Fe7Pt in Pmmm by r2SCAN meta-GGA => density of states N(E) averaged over approximately EF ± 0.2 eV 0.451 states/eV per atom, spin polarisation near the Fermi level -42.03 %, maximum atom-resolved spin moment 3.069 μB, orbital part of the moment on the most strongly magnetic element 0.057 μB
TaTiMoPd in P4mm by r2SCAN+rVV10 => density of states N(E) averaged over approximately EF ± 0.2 eV 0.720 states/eV per atom, mean Fermi velocity ⟨vF⟩ 3.652 10⁵ m/s
β-trisilicon tetranitride in P6_3/m, [0001] axis strained uniaxially by -1.6% by GFN1-xTB (tight binding) => direction-averaged hole mass mh (harmonic mean) 1.743 mₑ, strain energy 3.015 meV atom⁻¹, tension-positive uniaxial stress -5.351 GPa
BaGaGeF in P4/nmm by WC (remark: doubtful) => density of states N(E) averaged over approximately EF ± 0.2 eV 0.116 states/eV per atom
Pb4CdS3Se2 in R3m by AM05 (remark: doubtful) => me* 0.15 mₑ
CsAsCl6 in F-43m, on the lattice of CsVCl6 by r2SCAN meta-GGA => bulk modulus K 8 GPa
GaAl4As5 in I-4m2, +1% uniaxial strain along [110] by vdW-DF (remark: doubtful) => me* 0.18 mₑ
CoZr4N5 in I4/m, no spin by DFT (PBEsol) => density of states N(E) averaged over approximately EF ± 0.4 eV 0.602 states/eV per atom, energy relative to the ferromagnetically initialized state 552.5 meV per Co atom
CoCu4Ti7 in Cmm2 by DFT (PBEsol) => calculated band-gap energy 0.0 eV
PdSn4 in Ccce by DFT (PBEsol) => volume per atom 23 Å³/atom [observed: volume 23.55 Å³/atom (diffraction)]
NbZr2C2 in Immm by HSE06 hybrid DFT => volume per atom 15 Å³/atom
NaLiHfF6 in P312 by r2SCAN meta-GGA => formation enthalpy -3.7 eV atom⁻¹
FeSi-type RuGe, [001] axis strained uniaxially by +1.5% by r2SCAN0 (remark: doubtful) => onset energy of strong light absorption (abs. coeff. 10/μm) 1.361 eV, R at 589 nm 46.58 %, refractive index at 589 nm 4.866, extinction coefficient κ (λ = 589 nm) 1.423, refractive index at 193 nm 2.736, extinction coefficient κ (λ = 193 nm) 2.204
C4H4Cl2HgN2O in P2_1/c, P = 6 GPa by HSE06+D3 (remark: doubtful: two programs disagree under rVV10) => me* 1.36 mₑ
Mn2SiSe4 in I-42m by DFT (PBEsol) => theoretical density 4.524 g/cm³, mean nearest-neighbor separation 2.340 angstrom, unit-cell parameter a 5.624 angstrom, length of lattice vector c 10.53 angstrom, ⟨dNN⟩ (Si site, 4-fold coordination) 2.294 angstrom [observed: Mn2SiSe4 (orthorhombic, Pnma): density 4.66 g/cm³ (X-ray density)]
C4H10N4O2 in P21/c by DSH => calculated band-gap energy 8.0 eV
RbKCdTe in F-43m by r2SCAN meta-GGA => bulk modulus K 15 GPa
Rb2Ga2As2O in C2/m, on the lattice of Rb2In2As2O by r2SCAN meta-GGA => median energy of optical transitions 3.778 eV
Zr4TaN4 in I4/m by vdW-DF3-opt2 (remark: doubtful: it includes the strain energy of another functional's geometry) => formation enthalpy -1.7 eV atom⁻¹
LiGaSe2 (lithium gallium diselenide) in P-4m2 by r2SCAN meta-GGA => calculated band-gap energy 1.8 eV [observed: LiGaSe2 (Pna21): band gap 3.66 eV (at 80 K, from the optical absorption edge, on a single crystal)]
PdNi2Zn in P4/mmm by DFT (PBEsol) (remark: without LO-TO splitting) => top zone-centre optical mode 261 cm-1
AgTeS2 in Pmn2_1, P = 3 GPa by r2SCAN meta-GGA => unit-cell parameter a 3.514 angstrom, cell parameter along the b axis 7.410 angstrom, length of lattice vector c 7.010 angstrom, theoretical density 5.452 g/cm³, mean nearest-neighbor separation 2.361 angstrom, distance from tellurium to the closest atom in its first coordination shell 2.317 angstrom
FrCsPtH2 in P4/nmm by HSE06 hybrid DFT => formation enthalpy -0.3 eV atom⁻¹
TaNO in C2/m, +0.8% biaxial strain in the (100) plane by DFT (PBEsol) => me* 1.19 mₑ
Cd4SSeTe2 in P-4m2 by SevenNet-l3i5 (machine-learned potential) (remark: without LO-TO splitting) => top zone-centre optical mode 220 cm-1
CdHgZn2S4 in I-42m, [001] axis strained uniaxially by +2% by r2SCAN meta-GGA => strain energy 1.027 meV atom⁻¹, tension-positive uniaxial stress 0.836 GPa
MnFe3PdNi3 in Imm2 by DFT (PBEsol) => magnetization M 1.7 Bohr magnetons per atom
TaNb2MoCo8 in P3m1, at 2.5 GPa by DFT (PBEsol) => volume per atom 12 Å³/atom
D03 trimanganese silicide by DFT (PBEsol) (remark: doubtful) => bulk modulus K 225 GPa
ZrCrAl6 in P4/mmm by DFT-LDA => volume per atom 15 Å³/atom
Ti6Ge2Pt in P-62m by HSE06 hybrid DFT => volume per atom 16 Å³/atom
Nb8Re in I4/mmm, P = 4 GPa by r2SCAN meta-GGA => density of states N(E) averaged over approximately EF ± 0.2 eV 1.060 states/eV per atom